Simulation summary

Within r²SCAN+rVV10, C<sub>14</sub>H<sub>9</sub>BrN<sub>2</sub> (P2<sub>1</sub>, No. 4) is found to have a bulk over shear modulus of 2.23, a longitudinal sound speed of 3.44 km/s, a transverse sound speed of 1.82 km/s, a mean sound speed of 2.04 km/s, a Debye temperature of 278 K and a minimum lattice thermal conductivity of 0.83 W/(m K).
C<sub>9</sub>H<sub>14</sub>N<sub>3</sub>O<sub>10</sub>S<sub>3</sub>Sm (P-1, No. 2) was studied in r²SCAN+rVV10, where its bulk over shear modulus equals 2.30, its longitudinal sound speed equals 4.05 km/s, its transverse sound speed equals 2.12 km/s, its mean sound speed equals 2.38 km/s, its Debye temperature equals 326 K and its minimum lattice thermal conductivity equals 0.98 W/(m K).
Within r²SCAN, CaAl2S4 (Pnma) is found to have a bulk over shear modulus of 2.11, a longitudinal sound speed of 6.41 km/s, a transverse sound speed of 3.46 km/s, a mean sound speed of 3.86 km/s, a Debye temperature of 413 K and a minimum lattice thermal conductivity of 0.96 W/(m K).
Sc<sub>6</sub>CoAl<sub>2</sub> (P-62m, No. 189) was studied in r²SCAN (remark: metallic, and in good metals electrons carry most of the heat), where its bulk over shear modulus equals 1.90, its longitudinal sound speed equals 6.11 km/s, its transverse sound speed equals 3.40 km/s, its mean sound speed equals 3.78 km/s, its Debye temperature equals 408 K and its minimum lattice thermal conductivity equals 0.94 W/(m K).
Within r²SCAN, HfNb<sub>5</sub> (Cmmm, No. 65) (remark: metallic, and in good metals electrons carry most of the heat) is found to have a bulk over shear modulus of 4.30, a longitudinal sound speed of 4.64 km/s, a transverse sound speed of 1.96 km/s, a mean sound speed of 2.21 km/s, a Debye temperature of 248 K and a minimum lattice thermal conductivity of 0.68 W/(m K).
Within r²SCAN+rVV10, C16H14CuO6 (P21/c) is found to have a bulk over shear modulus of 1.96, a longitudinal sound speed of 4.07 km/s, a transverse sound speed of 2.24 km/s, a mean sound speed of 2.50 km/s, a Debye temperature of 356 K and a minimum lattice thermal conductivity of 1.1 W/(m K).
Ca<sub>3</sub>PtAl<sub>3</sub> (C2/m, No. 12) was studied in r²SCAN (remark: metallic, and in good metals electrons carry most of the heat), where its bulk over shear modulus equals 1.99, its longitudinal sound speed equals 4.59 km/s, its transverse sound speed equals 2.52 km/s, its mean sound speed equals 2.81 km/s, its Debye temperature equals 286 K and its minimum lattice thermal conductivity equals 0.63 W/(m K).
Within r²SCAN, CaAlSiH (P3m1, No. 156) is found to have a bulk over shear modulus of 1.37, a longitudinal sound speed of 7.09 km/s, a transverse sound speed of 4.32 km/s, a mean sound speed of 4.77 km/s, a Debye temperature of 547 K and a minimum lattice thermal conductivity of 1.3 W/(m K).
Within r²SCAN, MgZn<sub>2</sub>TeO<sub>6</sub> (C2/c, No. 15) is found to have a bulk over shear modulus of 2.52, a longitudinal sound speed of 6.38 km/s, a transverse sound speed of 3.25 km/s, a mean sound speed of 3.64 km/s, a Debye temperature of 482 K and a minimum lattice thermal conductivity of 1.4 W/(m K).
Within r²SCAN+rVV10, copper indium telluride (Pmn2<sub>1</sub>, No. 31) is found to have a bulk over shear modulus of 2.48, a longitudinal sound speed of 3.57 km/s, a transverse sound speed of 1.83 km/s, a mean sound speed of 2.05 km/s, a Debye temperature of 196 K and a minimum lattice thermal conductivity of 0.42 W/(m K). Experimentally, CuInTe2 (I-42d) has a longitudinal speed of sound of 3.516 km/s (polycrystal, 295 K, ultrasonic pulse-echo), a transverse speed of sound of 1.85 km/s (at room temperature, by ultrasonic pulse-echo, on a polycrystal) and a mean speed of sound of 2.072 km/s (polycrystal, 295 K, Debye average of ultrasonic pulse-echo speeds). Experimentally, CuInTe2 (chalcopyrite, I-42d) has a Debye temperature of 195 K (calorimetric, 0 K value, low-temperature specific heat).
Within r²SCAN, HfCo<sub>6</sub>Al<sub>5</sub> (Cmmm, No. 65) (remark: metallic, and in good metals electrons carry most of the heat) is found to have a bulk over shear modulus of 1.51, a longitudinal sound speed of 6.54 km/s, a transverse sound speed of 3.88 km/s, a mean sound speed of 4.30 km/s, a Debye temperature of 556 K and a minimum lattice thermal conductivity of 1.5 W/(m K).
Within r²SCAN+rVV10, Ba2IrPdN (P4/mmm) (remark: metallic, and in good metals electrons carry most of the heat) is found to have a bulk over shear modulus of 2.26, a longitudinal sound speed of 3.82 km/s, a transverse sound speed of 2.02 km/s, a mean sound speed of 2.26 km/s, a Debye temperature of 232 K and a minimum lattice thermal conductivity of 0.52 W/(m K).